Computed values

At the r²SCAN level, the (110) surface of Ag5Sn3 [Cmcm] shows a workfunction of 4.27 eV. According to r2SCAN+U, BaMo2O3(PO4)(P2O7) [Cc] has a D<sub>calc</sub> of 3.94 g cm⁻³ and an energy relative to the most stable decomposition products of -1 meV atom⁻¹. At the MPB, on r2SCAN with the gap of HSE06 level, gamma-silver(I) tungstate [#227] (gap: own) shows a lower wavelength bound of a waveguide's anomalous-dispersion regime of 636 nm. According to HSE, Mo1 O6 Sn2 [#136] (remark: without LO-TO splitting) has an ω<sub>max</sub>(Γ) of 775 cm^-1. According to HSE, ilmenite-type calcium stannate has a computed E<sub>g</sub> of 4.80 eV. In the lab, CaSnO3 (R-3) shows a band gap of 4.4 eV (powder, optical absorption). According to r²SCAN, the (11-22) surface of HfZr7 [P-6m2] has a surface energy σ of 1.96 J/m². According to r2SCAN+rVV10, C1 La1 O1 [#12] has a D<sub>calc</sub> of 5.41 g cm⁻³, an energy relative to the most stable decomposition products of 50 meV atom⁻¹ and a crystal binding energy relative to isolated atoms of 7.07 eV/atom. At the HSE level, Bi2Ge3O9 [P63/m] shows a net spin moment of 0.00 Bohr magnetons per atom. According to AMSET without the carriers' screening of phonons (r2SCAN's bands fitted to HSE06's, with spin-orbit coupling), In6 Mo1 O12 [#148] has an n-type carrier mobility at 900 K computed with AMSET of 0.0 cm2/V·s, a (S²σ)_max (n-type, T = 900 K, AMSET) of 0.9 μW/(cm K²), a Seebeck coefficient calculated with AMSET at 900 K and an electron concentration of 10¹⁹ cm⁻³ of -586 uV/K, a zT_max (n-type, 900 K, assumed κ<sub>lat</sub>) of 0.08, a μ<sub>e</sub> (AMSET, 900 K, second-best axis) of 0.0 cm2/V·s and a Fröhlich scattering rate for electrons in the pristine material at 900 K of 1280.0 per ps. At the r2SCAN+rVV10 level, CsNdZnTe3 [Cmcm] shows a formation enthalpy of -1.31 eV/atom. At the TASK level, Ag2 Rb2 Sn1 Te4 [#42] shows a computed TASK band gap indirectness (E<sub>dir</sub> − E<sub>g</sub>) of 0.00 eV. According to a fit to the RPA's screening (on r2SCAN's bands), Ca3Al2Si3O12 [Ia-3d] has a screening parameter μ of 1.47 Å⁻¹. According to r²SCAN, N5 Sc6 [#12] has an electron-phonon resistivity at 300 K of 19.1 μΩ-cm. According to r²SCAN, Ag2BeGeSe4 [I-4] has a κ<sub>L</sub> along the highest-κ direction at 300 K (r2SCAN, BTE) of 0.87 W m-1 K-1. According to r2SCAN+rVV10, Ag6 O8 Te1 [#2] has an incompressibility of 63 GPa. According to r2SCAN+rVV10, Na<sub>2</sub>H<sub>4</sub>TeO<sub>6</sub> (sodium tellurate dihydrate) [#15] (remark: without LO-TO splitting) has an ω<sub>max</sub>(Γ) of 3337 cm^-1. At the r2SCAN+rVV10 level, CuZn2GaS4 [I-42m] shows a lattice thermal conductivity κ<sub>a</sub> at 300 K from r2SCAN BTE calculations of 17.21 W m-1 K-1, a lattice thermal conductivity along the b axis at 300 K (BTE, r2SCAN) of 17.21 W m-1 K-1, a lattice thermal conductivity κ<sub>L</sub> in the c direction at 300 K from the phonon BTE with the r2SCAN functional of 18.29 W m-1 K-1, a cutoff MFP giving half of the total lattice thermal conductivity at 300 K by the BTE with the r2SCAN meta-GGA of 298.7 nm, an average lattice thermal conductivity κ<sub>L</sub> at 300 K without isotope scattering (Boltzmann transport equation, r2SCAN) of 17.90 W m-1 K-1 and a relative weight of four-phonon processes in the scattering of heat-conducting phonons at 300 K (r2SCAN Boltzmann transport) of 16.0 %. According to r2SCAN+rVV10, Ba4 Ca1 Sr8 [#166] has a D<sub>calc</sub> of 2.95 g cm⁻³, an energy relative to the most stable decomposition products of 31 meV atom⁻¹, a crystal binding energy relative to isolated atoms of 2.04 eV/atom and a Fermi-level density of states of 1.18 per eV per atom. At the r²SCAN level, C1 Hf6 (01-13) [#164] shows a surface energy σ of 2.01 J/m². At the r2SCANh level, calcite lutetium borate shows a computed min. direct gap of 7.13 eV, a D<sub>calc</sub> of 6.91 g cm⁻³ and an energy relative to the most stable decomposition products of 17 meV atom⁻¹. In experiments on LuBO3 (phase not stated), the density is 6.9 g/cm³. At the r2SCAN+rVV10 level, P2 Pb1 Rb4 Se8 (1 2 1) [#72] shows a surface energy σ of 0.27 J/m². At the HSE level, Al1 B1 S4 Zn1 [#82] shows a volume of 18.9 Å³ per atom. At the r²SCAN level, ordered As<sub>2</sub>Te<sub>1.5</sub>S<sub>1.5</sub> [#26] shows a r2SCAN high-frequency relative permittivity of 32.39. At the r2SCAN+DMFT at 600 K with a fixed double counting level, Cr1 N5 Ti4 [#139] (double counting: fixed, bands: r2scan, kelvin: 600) shows a relative change in resistivity for a tenfold reduction in the assumed scattering rate of 51 %.